When ErTi2Ga4 [I4/mmm] is calculated with r2SCAN, the largest single-site spin moment (m_max) is 2.865 Bohr magnetons. We ran r2SCAN+rVV10 on monoclinic C10H24N2NiO6 [C2] and found that its largest single-site spin moment (m_max) is 1.688 Bohr magnetons. When CoB2O4 [C2/c] (spins parallel) is calculated with N12, the largest single-site spin moment (m_max) is 2.525 Bohr magnetons. We ran WC on hexagonal Y3Ni2MnAl3 [P-62m] (spins 120° spiral) and found that its largest single-site spin moment (m_max) is 2.638 Bohr magnetons. We ran HSEsol on trigonal CsRbMgCrH6 [P3m1] (spins ferromagnetic) and found that its largest single-site spin moment (m_max) is 1.986 Bohr magnetons. When tetragonal MgPt2Ni [P4/mmm] (spins alternating (001) planes) is calculated with PBEsol (remark: doubtful), the largest single-site spin moment (m_max) is 0.494 Bohr magnetons. When cubic NaMoGa2F6 [Fm-3m] is calculated with PBEsol, the largest single-site spin moment (m_max) is 2.402 Bohr magnetons. When cubic Pb2MnWO6 [Fm-3m] is calculated with LAK, the largest single-site spin moment (m_max) is 4.483 Bohr magnetons. When monoclinic NbCr2Se5S [Cm] is calculated with HSE06, the largest single-site spin moment (m_max) is 3.032 Bohr magnetons. When tetragonal Ca3Fe2O5Br2 [I4/mmm] (-4.5% biaxial strain in the (001) plane) is calculated with HSE06+D3(BJ) (remark: doubtful: the k-mesh, or the interpolation on it, may be too coarse), the largest single-site spin moment (m_max) is 4.132 Bohr magnetons. When tetragonal MnFe4Al3 [P4/mmm] (+1% uniaxial strain along [001]) is calculated with PBEsol, the largest single-site spin moment (m_max) is 1.784 Bohr magnetons and the uniaxial normal stress (compression negative) is 2.237 GPa. We ran BLYP on Tl2MnSnTe4 [I-42m] (-1% biaxial strain in the (001) plane) and found that its largest single-site spin moment (m_max) is 4.486 Bohr magnetons. When triclinic MgCdCoAs2O8 [P1] is calculated with r2SCANh, the largest single-site spin moment (m_max) is 2.731 Bohr magnetons. We ran TM on Th3P4-type Sm3S4 (on the lattice of La3S4) and found that its largest single-site spin moment (m_max) is 5.194 Bohr magnetons. When rhombohedral Ba2LaRuO6 [R-3] (+0.8% uniaxial strain along [1-100]) is calculated with PBEsol, the largest single-site spin moment (m_max) is 1.498 Bohr magnetons, the strain energy per atom is 0.025 meV atom⁻¹ and the uniaxial normal stress (compression negative) is 0.531 GPa. Experiment gives unstrained Ba2LaRuO6 (P-1) an ordered moment of 1.96 μB (powder, for Ru, neutron diffraction). We ran LDA on monoclinic OsHBr2Cl4 [C2/m] (-3% biaxial strain in the (100) plane) and found that its largest single-site spin moment (m_max) is 1.611 Bohr magnetons.